First-principles data

crystal & space group & system & theory & remark & cell volume per atom [Å³/atom] & observed \\
\hline
AuAlSe2 & P2/c & - & DFT-r2SCAN & - & 22.0 & - \\
2H-WSe2 & P63/mmc & -3% uniaxial strain along [11-20] & GFN1-xTB (tight binding) & - & 18.4 & unstrained WSe2 (P63/mmc): volume 20.26 Å³/atom (diffraction) \\
KTl2TaO4 & Cm & - & DFT-r2SCAN & - & 21.2 & - \\
CdMg3O4 & Cmmm & - & DFT-PBEsol & - & 10.4 & - \\
SnGeSi4 & P3m1 & - & PET-OMAD-S (machine-learned potential) & - & 22.6 & - \\
BaV2O6 & C2/m & - & GAM & - & 18.4 & - \\
Gd2Si2O7 & C2/m & biaxial ε∥ = -0.75%, (100) plane & DFT-PBEsol & - & 13.2 & unstrained Gd2Si2O7 (P-1): volume 12.29 Å³/atom (diffraction) \\
CaMg2AsP & P3m1 & 1 + 1 superlattice & DFT-PBEsol & - & 22.0 & - \\
Nb3CuAu2Zn6 & Cmmm & -2.4% [010] uniaxial strain & DFT-r2SCAN & - & 15.2 & - \\
Rb2AuI & R-3m & - & TPSS & - & 50.1 & - \\
TiGaSi & Cmcm & -0.8% uniaxial strain along [010] & DFT-r2SCAN & - & 14.9 & - \\
Cd3SSe2 & Imm2 & - & PET-MAD-S 1.6+D3(BJ) (machine-learned potential) & - & 27.2 & - \\
GaVO4 & I-4 & - & DFT-r2SCAN & doubtful: two programs disagree under PBEsol & 19.5 & - \\
Sc2TiNbGe2 & P-4m2 & - & DFT-r2SCAN & - & 18.7 & - \\
Ti3RuCd2 & P4/mmm & - & DFT-PBEsol & - & 16.8 & - \\
Ga3AlN3P & R3m & biaxial ε∥ = +1%, (0001) plane & MACE-MPA-0 (machine-learned potential) & - & 13.7 & - \\